Simulation summary

crystal  space group  system  functional  remark  result  expt.
GdCoSi3 (100)  I4mm  6.0-Å-thick slab  r2SCAN meta-GGA  -  total magnetic moment per atom 1.4 μB per atom  -
Co2NiAl5 (100)  I4mm  9.9-Å-thick slab  HSE06 hybrid DFT  -  D(E) averaged from about 0.2 eV below to about 0.2 eV above EF 0.302 states/eV per atom  -
HgZn2Se2Te  P3m1  -  HISS  -  theoretical band gap Eg 1.2 eV  -
AuInSb  F-43m  -  HSE06 hybrid DFT  doubtful: it includes the strain energy of another functional's geometry  ΔEf -0.1 eV atom⁻¹  -
MgZrN2 (110)  I41/amd  14.1-Å-thick slab  r2SCAN+rVV10  -  surface energy σ 3.0 J m-2  -
Co3Cu3Sn2  Pmmm  -  HISS  -  D(E) averaged from about 0.4 eV below to about 0.4 eV above EF 0.250 states/eV per atom; near-EF spin polarization -19.22 %; highest spin moment of any atom 1.807 Bohr magnetons  -
Se  -  thin film exposing the (001) face, slab thickness of about 11 Å  rev-vdW-DF2  -  unit-cell edge length a 3.835 angstrom; cell length b 12.28 angstrom; average nearest-neighbor distance 2.423 angstrom; geometric thickness (center to center of the outermost atoms) 9.369 angstrom  -
Mo2S3Te  Pmc21  -  TASK  -  effective mass of electrons 0.67 m0  -
In4PAs2Sb (100)  I-42m  6.1-Å-thick slab  r2SCAN meta-GGA  -  average nearest-neighbor distance 2.716 angstrom; distance between the top and bottom atomic planes of the slab 4.182 angstrom; closest atom–atom distance 2.605 angstrom  -
Fe4CoPt3  C2/m  Ag substituting for Pt (next to 4 Co and 8 Fe), 1 in 12  HSE06 hybrid DFT  doubtful: the cells may differ in a second way, such as a distortion that only some of them made, so their differences needn't come from the stated change  ΔE_sub 1.0 eV  -
Fe7Ni3  -  thin film exposing the (100) face, approximately 13 Å thick, {110} in cubic notation, with manganese replacing the outermost iron  r2SCAN meta-GGA  -  work function Φ 4.0 eV  -
La5Rh2Ge  Fmmm  Sn_Ge center, substituted fraction x = 1/4  MS1  doubtful: it includes the strain energy of another functional's geometry  ΔE_sub -0.1 eV  -
LiYS2 (101)  I41/amd  9.7-Å-thick slab  MACE-MPA-0 (machine-learned potential)  -  surface energy σ 0.5 J m-2  -
CsScS2  R3m  Sb substituting for S (site 2 of 2), 1 in 14  r2SCAN+rVV10  -  total spin moment per cell 1 Bohr magnetons; highest spin moment of any atom 0.388 Bohr magnetons  -
Nb3TiC2Sn2  P3m1  Al_Sn center (next to 6 Nb and 6 Sn), substituted fraction x = 1/8  MS-B86bl  -  D(E) averaged from about 0.4 eV below to about 0.4 eV above EF 0.512 states/eV per atom  -
Nb13Au3  Pmmm  neutral V_Nb center (site 4 of 6), niobium-rich, 32 atoms/cell  HSE06 hybrid DFT  doubtful: it includes the strain energy of another functional's geometry  ΔEf 3.3 eV  -
NbSnPt2S8  C2/m  neutral Sn_i center, 24-atom supercell, referenced to the pure elements  SevenNet-0 (machine-learned potential)  doubtful: it includes the strain energy of another functional's geometry  ΔEf 0.8 eV  -
Ba5Se4Te (100)  Immm  7.0-Å-thick slab  r2SCAN meta-GGA  -  CBM depth below vacuum 2.3 eV  -
chalcopyrite ZnSiP2  -  Sn_Si center, doped with 10% tin  GW (G0W0 from r2SCAN)  -  theoretical max. energy gap near EF 2.002 eV; theoretical electronic gap between occupied and empty levels 2.002 eV  undoped ZnSiP2 (chalcopyrite, I-42d): band gap = 2.1 eV
Pb4CdS5  Immm  -  HSE06 hybrid DFT  -  effective mass of electrons 0.22 m0  -
ZrS2  R-3m  nanosheet, layer number N = 1  vdW-DF3-opt1  -  ionization potential 6.5 eV  ZrS2 (P-3m1): ionisation energy = 6.9 eV (single crystal, (001) face, photoemission threshold)
IrZnGa (10-10)  P-62m  20.5-Å-thick slab  DFT (PBEsol)  -  theoretical band gap Eg 0.0 eV  -
Bi2Sb4Se4Te5  Cm  sheet, 1 layer  HSE06+D3(BJ)  doubtful  CBM depth below vacuum 4.4 eV  -
LiLa2FeO6  R-3  Ga_Fe center, substituted fraction x = 1/4  r2SCAN+rVV10  not the ground state  ΔE_sub 2.5 eV  -
Zr5Te6  P-3m1  S_Te center (site 3 of 3), substituted fraction x = 1/18  DFT (PBEsol)  -  D(E) averaged from about 0.4 eV below to about 0.4 eV above EF 0.584 states/eV per atom  -
NaLuSe2 (11-20)  R-3m  10.0-Å-thick slab  sX-LDA  -  ionization potential 5.3 eV  -
C15 ZrCo2  -  Hf_Zr center, substituted fraction x = 1/8  TM  -  D(E) averaged from about 0.4 eV below to about 0.4 eV above EF 1.267 states/eV per atom  -
MgLaZnIn  F-43m  -  DFT (PBEsol)  -  ΔEf -0.3 eV atom⁻¹  -
Ir4Ni2Pd3  Immm  -  r2SCAN+rVV10  -  cell volume per atom 14 Å³/atom  -
Mg5Rh6Si  Cmmm  -  SevenNet-0 (machine-learned potential)  -  shear modulus (VRH average) 49.23 GPa; modulus of elasticity (Hill average) 133.8 GPa; isotropic Poisson ratio (VRH) 0.359; longitudinal acoustic velocity (polycrystalline average) 5.559 km/s; transverse sound velocity vt of the polycrystalline aggregate 2.607 km/s; Debye temperature from elastic constants 357.0 K  -
Na2PtS2  Cmc21  -  HSE06 hybrid DFT  -  theoretical max. energy gap near EF 2.253 eV; theoretical electronic gap between occupied and empty levels 2.253 eV  -
GeSi6C  Pmm2  -  rev-vdW-DF2  -  D(E) averaged from about 0.4 eV below to about 0.4 eV above EF 0.077 states/eV per atom  -